DFT results

r2SCAN+rVV10 run on ZrSnTe4 [Cmc2_1], 2D sheet, layer number N = 1 finished: ionization potential = 4.89 eV
GGA-PBEsol run on CaCuIn [P-62m], (10-10) facet, t_film = 6.4 Å finished: surface energy per unit area = 0.97 J m⁻²
PET-OMat-S (machine-learned potential) run on Cs2TaCl6 [P-3m1] finished: V/N = 32.8 Å3/atom; vs experiment: Cs2TaCl6 (Fm-3m): volume 30.10 Å³/atom (200 K, diffraction)
GGA-PBEsol run on rhombohedral Bi [R-3m], Al on a lattice site, 1/32 substitution (remark: doubtful) finished: substitutional energy = 0.82 eV